First-principles data

AlB3N4 (Pm), +2% uniaxial strain along [100], other dimensions held by GW (G0W0@PBEsol) => calculated min. direct gap 4.854 eV
rhombohedral indium gallium aluminum oxide (InGaAl2O6) (R3, no. 146), R3-type order, 62% pairs of dissimilar atoms by MS2 (remark: doubtful: it includes the strain energy of another functional's geometry) => ΔH$_f$ -2.52 eV per atom
ordered W0.5Mo0.5PCl (P-6m2, No. 187) by PBE+D3(BJ) => ΔH$_f$ -0.12 eV per atom
Cd5MgS5Se (P31m) by PET-OMat-S (machine-learned potential) => lowest Γ-point phonon frequency excluding acoustic modes (imaginary reported as negative) 45.10 cm^-1
Tl2O, sheet by PBE+SOC => ionization energy 4.58 eV
MgZnO$_2$ (R$\bar{3}$m), +3% uniaxial strain along [0001] by rigid-ion Morse (force field) => energy relative to the unstrained structure 7.373 meV atom⁻¹, σ$_{uniaxial}$ (tensile > 0) 8.595 GPa
ZrCo$_6$Ge$_6$ (P6/mmm), -1.6% biaxial strain in the (11-20) plane by WC => volume 12.7 A^3/atom; vs measured: unstrained ZrCo6Ge6 (P6/mmm): volume 13.32 Å³/atom (diffraction)
ScIn2GaN4 (P3m1) by WC => reciprocal of the direction-averaged inverse hole effective mass 0.630 m_0
Hg5Se4Te (Imm2) by optB88-vdW => volume 32.3 A^3/atom
TiRuIr$_2$O$_8$ (Cmm2), +0.8% uniaxial strain along [010] by SevenNet-0 (machine-learned potential) => energy relative to the unstrained structure 0.632 meV atom⁻¹, σ$_{uniaxial}$ (tensile > 0) 2.314 GPa
mercury(II) sulfide (P3$_1$21) by SevenNet-0 (machine-learned potential) => volume 22.7 A^3/atom; vs measured: volume 23.55 Å³/atom (diffraction)
YScSi$_2$O$_7$ (C2), +1.6% biaxial strain in the (100) plane, other dimensions held by GW (G0W0@PBE) => calculated energy band gap 7.50 eV
MoS2, sheet, +1.6% uniaxial strain in its plane, at right angles to a shortest lattice vector by LDA (remark: without LO-TO splitting) => highest optical phonon frequency at Γ 474 cm^-1
Ga3AlN4 (Pm) by PBE => reciprocal of the direction-averaged inverse hole effective mass 0.557 m_0
copper diarsenate (C2) by PBE (remark: not the ground state) => a-axis lattice constant 7.569 angstrom, unit-cell edge length b 8.348 angstrom, lattice parameter c 5.024 angstrom, mass per unit volume 4.425 g cm⁻³, average nearest-neighbor distance 1.745 angstrom, interaxial angle β in the conventional cell 113.2 deg; vs measured: Cu2As2O7 (monoclinic): density 4.67 g/cm³
titanium(IV) oxide (P4$_2$/nmc) by GLLB-SC (remark: doubtful) => reciprocal of the direction-averaged inverse hole effective mass 1.607 m_0; vs measured: TiO2 (anatase, I41/amd): hole mass 0.8 m_e
HfSn$_3$Se$_6$S$_2$, 2D slab, +1.5% biaxial strain in its plane by PBE0@PBE => calculated energy band gap 1.69 eV
Pd2Au3In2Si3 (P2/m) by PBEsol => calculated energy band gap 0.00 eV
PSN (P4/mmm) by rSCAN (remark: doubtful) => reciprocal of the direction-averaged inverse hole effective mass 0.506 m_0
Sb$_2$Se$_2$Te (R$\bar{3}$m), +2% biaxial strain in the (0001) plane by PBE+D3(BJ) => lowest Γ-point phonon frequency excluding acoustic modes (imaginary reported as negative) 57.78 cm^-1
fcc Fe (Fm-3m) by PBE => maximum spin magnetic moment on a single atom 1.079 μ_B, S-wave velocity of the polycrystalline material 4.019 km s⁻¹, Debye temperature from elastic wave velocities 601.5 K; vs measured: ordered moment 0.7 μB (fcc, for Fe, metastable fcc phase); Fe (Im-3m): transverse speed of sound 3.25 km/s; Fe (α, bcc, Im-3m): Debye temperature 467 K
CdCr2Se4 (Fd-3m), on the lattice of CdCr2S4 by PBEsol (remark: doubtful) => DOS near E$_F$ (about ±0.4 eV) 0.144 states/eV per atom, spin polarization ratio near the Fermi energy 17.61 %
MnFeP2O8 (Pmc21) by r2SCAN => magnetic moment 0.00 μB per atom
CuSbF$_2$Cl$_2$ (Pmn2$_1$) by PBE+D3(BJ) => a-axis lattice constant 3.650 angstrom, unit-cell edge length b 6.624 angstrom, lattice parameter c 9.074 angstrom, mass per unit volume 4.454 g cm⁻³, average nearest-neighbor distance 2.171 angstrom